At the DFT (PBEsol) level, Ca4PbO5 (I4) shows a V/N of 14 A^3/atom.
At the DFT (PBEsol) level, Ni₂Co₃Cu₃Al₈ (Amm2) shows a V/N of 12 A^3/atom.
At the DFT (PBEsol) level, LaYbSe3 (Cmcm) (remark: doubtful: two programs disagree under PBEsol) shows a V/N of 26 A^3/atom. Measurements on it find a volume of 26.41 Å³/atom (diffraction).
According to r2SCAN meta-GGA, Ag₄Hg₂Sn₂Se₇S (Pm) has a V/N of 28 A^3/atom.